formula  space group  system  method  remark  result  lab value
4H-tin(IV) sulfide  -  2D sheet, 1-layer slab  PBE+D3(BJ)  -  cleavage energy 0.31 J/m²  -
YNbO4  P21  -  MACE-MPA-0+D3(BJ) (machine-learned potential)  -  volume 12.2 Å³ per atom  YNbO4 (C2/c): volume = 12.36 Å³/atom (diffraction)
SrZnPF  -  (100) film, about 8 Å thick, with Ni for the outermost Zn  DFT-PBE  -  mean distance to the nearest neighbour 2.330 Å; height between the outermost atoms 6.641 Å; distance from a replaced site to the nearest atom of the rest of the film 2.180 Å  -
orthorhombic ZrTi$_3$Si$_8$  Amm2, orthorhombic  Ge$_{Si}$ defect (next to 2 Si and 4 Ti), x_Ge = 12.5%  LAK  -  density of states within about 0.4 eV of the Fermi level 0.263 states/eV per atom  -
Ta2Si  I4/mcm  (101) surface, 7.7 Å film  MACE-MPA-0 (machine-learned potential)  -  surface energy 2.53 J/m²  -
cubic SiGeC$_4$N$_8$  P$\bar{4}$3m, cubic  -  DFT-PBE  doubtful  hole mass (harmonic mean over directions) 1.082 m_e  -
monoclinic HfPtSe$_3$Te  Pm, monoclinic  -  r²SCAN+D3(BJ)  -  density of states within about 0.4 eV of the Fermi level 0.173 states/eV per atom  -
tetragonal WGeSi  I4mm, tetragonal  (100) facet, film thickness 9.8 Å  r²SCAN+SOC  doubtful: it includes the strain energy of another functional's geometry  surface energy 2.42 J/m²  -
orthorhombic GaAl$_2$P$_2$N  Imm2, orthorhombic  (100) facet, film thickness 9.0 Å  AM05  -  electron affinity 4.20 eV  -
rhombohedral SnBiSbTe$_4$  R$\bar{3}$m, rhombohedral  2D sheet, 1-layer slab  rVV10  doubtful  ionization potential 5.20 eV  -
orthorhombic Zr$_6$CN$_5$  Cmmm, orthorhombic  -  DFT (r2SCAN)  -  lattice constant a 4.599 Å; lattice constant b 13.84 Å; lattice constant c 4.613 Å  -
orthorhombic Zr$_2$TiN$_3$  Immm, orthorhombic  -  PET-OMAD-S (machine-learned potential)  -  bulk modulus 242 GPa  -
orthorhombic Co$_4$HfZrSi$_2$Ge$_2$  Amm2, orthorhombic  -  DFT-PBE  -  formation energy -0.61 eV per atom  -
monoclinic Sn$_2$GeS$_2$Se$_4$  Cm, monoclinic  -  PBE+D3(BJ)+SOC  -  calculated band gap 0.15 eV  -
HfSiO4  I41/amd  (110) surface, 11.7 Å film  HSE06@PBE  -  electron affinity 2.91 eV  -
zinc-blende SiGe  -  -  DFT-PBEsol  -  bulk modulus 82 GPa  -